Q: What does DFT (PBEsol) give for ordered CuIn$_{0.5}$Ga$_{0.5}$O$_2$ in P-3m1?
A: The elastic stiffness coefficient c$_{33}$ is 413.9 GPa and the elastic stiffness coefficient c$_{44}$ is 22.59 GPa.

Q: What does DFT (PBEsol) give for ordered CaZr$_{0.5}$Ti$_{0.5}$O$_3$ in Amm2 (remark: without LO-TO splitting)?
A: The top zone-centre optical mode is 819 cm⁻¹.

Task: estimate the DFT-LDA result for CdAlS$_2$Cl in P2/m (under an applied pressure of 3 GPa).
Answer: orientationally averaged effective hole mass (harmonic average) 0.863 m₀

Task: estimate the PET-MAD-S 1.6 (machine-learned potential) result for WTi$_3$Si$_4$ in Pmm2 (under uniaxial strain of -1.5% in the [001] direction).
Answer: mean atomic volume 14.6 Å³ per atom

Task: estimate the optB88-vdW result for 1T-hafnium diselenide (strained +4.5% in shear between [11-20] and [0001]).
Answer: softest optical mode frequency at q = 0 (negative if unstable) 87.33 cm⁻¹

Task: estimate the DFT (PBEsol) result for Mg2LaNi9 in R-3m (+1% biaxial strain in the (0001) plane).
Answer: relative change in the (0001) interplanar spacing -0.691 %

Q: What does DFT (PBEsol) give for VO$_2$ (vanadium dioxide) in I4$_1$/amd?
A: The net magnetic moment μ is 0.33 Bohr magnetons per atom.

Task: estimate the DFT (PBE) result for ordered Mg$_{0.5}$Zn$_{0.5}$O in R3m (under an applied pressure of 8 GPa).
Answer: m$_e$* 0.25 m₀

Task: estimate the DFT (PBEsol) result for MnFePd$_3$Ni$_3$ in Pmm2.
Answer: net magnetic moment μ 1.20 Bohr magnetons per atom

Q: What does DFT-LDA give for ScNi$_3$ in Pm-3m?
A: The theoretical band gap E$_g$ is 0.00 eV.

Q: What does r²SCANh give for Ta$_2$O$_5$ (tantalum pentoxide) in Pmmn?
A: The theoretical band gap E$_g$ is 3.41 eV.
Experimentally, Ta2O5 (phase not stated) has a band gap of 4.2 eV (300 K).

Task: estimate the GW (G0W0@PBE) result for ZnSiN$_2$ (zinc silicon nitride) in P3m1 (strained +2.25% in shear between [11-20] and [1-100]).
Answer: theoretical band gap E$_g$ 1.66 eV

Task: estimate the DFT (PBEsol) result for full-Heusler MnRh$_2$Ti.
Answer: bulk modulus 207 GPa

Q: What does PBE+D3(BJ) give for PbBi4Te7 in P-3m1?
A: The orientationally averaged effective hole mass (harmonic average) is 0.079 m₀.

Q: What does DFT (PBE) give for ordered Hf$_{0.5}$Ti$_{0.5}$FeH in Amm2 (+0.8% isotropic strain within the (001) plane)?
A: The lattice parameter a is 4.228 Å, the b-axis length is 3.010 Å, the c-axis lattice parameter is 9.871 Å, the crystallographic density D$_x$ is 8.990 g cm⁻³, the mean nearest-neighbour (NN) spacing is 1.878 Å and the minimum first-shell distance around Hf is 2.135 Å.

Q: What does r2SCAN meta-GGA give for Mg$_4$Cd$_3$O$_7$ in R-3m?
A: The mean atomic volume is 10.9 Å³ per atom.

Q: What does DFT (PBE) give for a 2D sheet of ordered SbBrCl$_{0.5}$I$_{1.5}$ (remark: doubtful)?
A: The VBM depth below vacuum is 6.44 eV.

Q: What does Tersoff (force field) give for zinc-blende ZnO (-0.5% isotropic strain within the (111) plane)?
A: The softest optical mode frequency at q = 0 (negative if unstable) is 665.6 cm⁻¹.

Q: What does revPBE give for NaSnP in P63mc?
A: The theoretical lowest direct bandgap is 1.362 eV.

Task: estimate the PET-OMat-S (machine-learned potential) result for NiSi in F-43m.
Answer: relative total energy (Pmmn phase taken as zero) 694.7 meV per atom

Q: What does DFT (PBEsol) give for simple cubic bismuth in Pm-3m?
A: The density of electronic states g(E) within roughly 0.2 eV on either side of the Fermi level is 0.533 states/eV per atom and the mean magnitude of the group velocity on the Fermi surface is 17.22 10⁵ m/s.

Task: estimate the DFT (PBEsol) result for AlWCN in P3m1.
Answer: lattice parameter a 3.100 Å, c-axis lattice parameter 5.646 Å, crystallographic density D$_x$ 8.367 g cm⁻³ and mean nearest-neighbour (NN) spacing 1.956 Å

Task: estimate the DFT (PBE) result for SrGa$_2$P$_2$ in P6$_3$/mmc.
Answer: elastic stiffness coefficient c$_{33}$ 117.1 GPa, elastic stiffness coefficient c$_{44}$ 43.73 GPa, Poisson's ratio ν$_H$ in the Hill approximation 0.200, polycrystalline longitudinal sound velocity 5.311 km/s, polycrystalline shear wave velocity 3.254 km/s and θ$_D$^el 376.6 K

Q: What does DFT (PBE) give for NbSiC2 in P63mc?
A: The crystallographic density D$_x$ is 4.842 g cm⁻³, the mean nearest-neighbour (NN) spacing is 1.966 Å, the lattice parameter a is 3.223 Å, the c-axis lattice parameter is 11.06 Å and the Nb-site bond length averaged over the 4 nearest neighbours is 2.089 Å.

Q: What does PW91 give for ZnPtAs2 in R3m?
A: The density of electronic states g(E) within roughly 0.2 eV on either side of the Fermi level is 0.562 states/eV per atom and the mean magnitude of the group velocity on the Fermi surface is 5.390 10⁵ m/s.

Task: estimate the PBE+D3(BJ) result for MgAl$_2$SnO$_6$ in P-3m1 (-1% isotropic strain within the (0001) plane).
Answer: E(ε) − E(0) 2.463 meV per atom and average in-plane normal stress (+ tensile, − compressive) -3.419 GPa

Q: What does PET-OMAD-S (machine-learned potential) give for BaGa$_2$As$_2$ in P2$_1$/c (under an applied pressure of 1.5 GPa)?
A: The mean atomic volume is 24.3 Å³ per atom.
Experimentally, BaGa2As2 (P21/c) at ambient pressure has a volume of 25.62 Å³/atom (200 K, diffraction).

Task: estimate the PBE0 result for ordered CdSnS$_{1.5}$Se$_{0.5}$ in Cm.
Answer: theoretical lowest direct bandgap 1.664 eV

Task: estimate the r2SCAN meta-GGA result for β-brass (CuZn) in Pm-3m.
Answer: density of electronic states g(E) within roughly 0.2 eV on either side of the Fermi level 0.237 states/eV per atom, mean magnitude of the group velocity on the Fermi surface 14.06 10⁵ m/s, arithmetic mean of the Voigt and Reuss shear moduli 38.68 GPa, VRH Young's modulus 105.7 GPa, elastic stiffness coefficient c$_{11}$ 141.8 GPa and elastic stiffness coefficient c$_{12}$ 127.0 GPa
In experiments on it, the shear modulus is 36.9 GPa (298 K, Hill average of single-crystal elastic constants, ultrasonic), the C11 is 129.1 GPa (bcc, single crystal, ordered) and the C12 is 109.6 GPa (0 K, ultrasonic pulse-echo down to 4.2 K). In experiments on CuZn (bcc), the Young's modulus is 98.067 GPa (polycrystal).

Q: What does r2SCAN meta-GGA give for HgMg7Te8 in Pm?
A: The formation energy is -0.95 eV atom⁻¹.

Q: What does GLLB-SC give for ordered In$_{0.75}$Al$_{0.25}$P$_{0.5}$As$_{0.5}$ in Pmm2 (-1.5% isotropic strain within the (001) plane)?
A: The theoretical band gap E$_g$ is 1.07 eV.

Q: What does DFT (PBEsol) give for α-PbO2-type tin dioxide (-2.25% axial strain along [100] at fixed cross-section)?
A: The static ε$_r$ is 12.7.
In experiments on unstrained SnO2 (P42/mnm), the static permittivity is 9 (ceramic).